When LiPdCl3 [R3c] is calculated with r2SCAN+rVV10, the D_calc is 3.74 g/cm3, the energy above the convex hull of competing phases is 47 meV atom⁻¹ and the cohesion energy is 3.23 eV/atom.
When Cu4FO4 [C2/c, No. 15] is calculated with r2SCAN meta-GGA, the formation enthalpy is -0.8 eV/atom.
When barium copper oxide (Ba4CuO5) [Immm, No. 71] is calculated with r2SCAN meta-GGA, the volume is 19 Å^3/atom.
When yttrium titanium silicide (YTiSi) [P4/nmm, No. 129] is calculated with GGA-PBE, the formation enthalpy is -0.7 eV/atom.
When barium iron selenide (BaFe2Se4) [I-4, No. 82] is calculated with r2SCAN+rVV10, the magnetic moment per atom is 0.0 Bohr magnetons per atom.
When thallium copper selenide (TlCuSe) [Pnma, No. 62] is calculated with HSE06 hybrid DFT, the calculated bandgap energy is 0.8 eV. Experiment gives TlCuSe (P4/nmm) a band gap of 0.56 eV (polycrystal, doped, Arrhenius fit of Hall carrier density).
We ran r2SCANh on B3 AlP and found that its magnetic moment per atom is 0.0 Bohr magnetons per atom.
We ran HSE06 hybrid DFT on Rb2CuAsSe4 [Fddd] and found that its calculated min. direct gap is 1.35 eV.
When cesium barium chromium fluoride (Cs2Ba2Cr3F12) [C2/m, No. 12] is calculated with GGA-PBE, the max. atomic moment is 3.00 μ_B, the magnetization is 0.41 T and the energy advantage of parallel spin alignment over the best alternative arrangement is 8 meV per magnetic atom.
When ZrFe5 intermetallic [F-43m, No. 216] is calculated with r2SCAN meta-GGA, the formation enthalpy is -0.1 eV/atom.
When thallium nickel vanadium fluoride (Tl2NiVF6) [I4/mmm, No. 139] is calculated with GGA-PBE, the volume is 15 Å^3/atom.
When Na3TaS4 [P-421c] is calculated with r2SCAN+rVV10, the magnetic moment per atom is 0.0 Bohr magnetons per atom.
We ran GGA-PBE on ordered Zr0.5Ti2.5Te [P-4m2, No. 115] and found that its D_calc is 6.62 g/cm3, its energy above the convex hull of competing phases is 112 meV atom⁻¹, its cohesion energy is 4.99 eV/atom and its total density of states (TDOS) at EF is 1.50 per eV per atom.
When Ba2SnTe3 [P-3m1] is calculated with r2SCAN+rVV10, the calculated bandgap energy is 1.6 eV.
We ran r2SCAN+U on barium manganese chloride (Ba2MnCl6) [Fm-3m, No. 225] and found that its formation enthalpy is -2.4 eV/atom.
We ran r2SCAN meta-GGA on SrZrN2 [R-3m] and found that its D_calc is 5.89 g/cm3 and its energy above the convex hull of competing phases is 7 meV atom⁻¹.